Computed values

DFT-HSE06 run on Mg4ZnCd3Ga4 in P-43m finished: theoretical band gap = 0.00 eV
DFT-HSE06 run on Mg-Hf-Cu-Zn compound MgHfCu4Zn2 in #123 finished: theoretical band gap = 0.00 eV
WC run on indium phosphide In3P2 in #166, lattice fixed to that of In3As2 finished: theoretical band gap = 0.00 eV
B3PW91 run on strontium selenide SrSe2 in #15, lattice fixed to that of SrS2 finished: theoretical band gap = 1.68 eV
HISS run on Cu-Hf-Sn compound CuHfSn in #186 finished: theoretical band gap = 0.00 eV
GW (G0W0@r2SCAN) run on BaCaAg2AsP in C2/m finished: theoretical band gap = 0.33 eV
v2-sregTM run on TmBi2O4Br in P4/mmm, -1.5% biaxial strain in the (001) plane finished: theoretical band gap = 0.00 eV
HISS+SOC run on barium lutetium oxide Ba3Lu4O9 in #146 finished: theoretical band gap = 5.69 eV [lab value: band gap 5.64 eV (powder, diffuse reflectance)]
DD-PBE0 run on Y2Se2Te in P-3m1 finished: theoretical band gap = 1.87 eV
DD-PBE0 run on Y3InS6 in R3 finished: theoretical band gap = 2.99 eV
r2SCANh run on barium aluminum bismuth oxide Ba2AlBiO6 in #225 finished: theoretical band gap = 1.22 eV
SOGGA run on SrLu2Se4 in Fd-3m finished: theoretical band gap = 2.17 eV